Simulation summary

We ran WC on Sc3Cu2Al in P4/mmm, tetragonal and found that its theoretical bandgap is 0.0 eV.
We ran r²SCAN on a neutral H interstitial in Co3Se4O10Cl2 in C2/m, monoclinic (supercell size: 38 atoms, reference: pure elements) and found that its defect formation energy is 0.2 eV.
We ran PBEsol+DMFT on the (010) TlNi3O6 surface in C2/m, monoclinic (8.4 Å slab) and found that its theoretical bandgap is 0.3 eV.
We ran r²SCAN on the (010) Y5TiN6 surface in C2/m, monoclinic (10.1 Å slab) and found that its γ_surf is 1.9 J/m^2.
We ran DFT-LDA on Bi substituting for Se in chalcopyrite CuBSe2 in I-42d (12.5% Bi) and found that its theoretical maximum bandgap in the neighbourhood of the Fermi energy is 0.916 eV and its theoretical HOMO-LUMO gap is 0.000 eV.
When the (100) Zr2Rh2Ag surface in P4/mbm, tetragonal (11.2 Å slab) is calculated with HSE (remark: doubtful: it includes the strain energy of another functional's geometry), the γ_surf is 1.9 J/m^2.
We ran HISS on chalcopyrite cadmium silicon diarsenide and found that its theoretical bandgap is 1.8 eV. Experiment gives it a band gap of 1.6 eV.
When Cu substituting for Al in β-Al2TiO5 in Cmcm (1 in 12) is calculated with DD-PBE0, the theoretical HOMO-LUMO gap is 3.188 eV.
We ran DFT-LDA on a neutral vacant La site (site 1 of 4) in H-type lanthanum pyrosilicate (supercell size: 44 atoms, reference: pure elements) (remark: doubtful: it includes the strain energy of another functional's geometry) and found that its defect formation energy is 15.7 eV.
We ran HSE06+D3(BJ) on substitutional N on the O site (1-fold site) in AgCrO3F in C2/m, monoclinic (doped with 16.7% nitrogen) and found that its theoretical HOMO-LUMO gap is 1.301 eV, its total magnetization of the cell is 1 Bohr magnetons and its largest atomic spin magnetic moment is 0.513 Bohr magnetons.
When BaAl2O4 (barium monoaluminate) in P2_1/m, monoclinic is calculated with DD-r²SCANH, the theoretical bandgap is 6.3 eV. Measurements on BaAl2O4 (P63) find an optical gap of 6.5 eV (roughly, at 10 K, by ultraviolet excitation spectroscopy, on a powder).
When ZnTe (zinc telluride) in F-43m, cubic is calculated with HSE, the theoretical maximum bandgap in the neighbourhood of the Fermi energy is 2.220 eV and the theoretical HOMO-LUMO gap is 2.220 eV. When it is measured, the band gap is 2.26 eV (cubic, 300 K).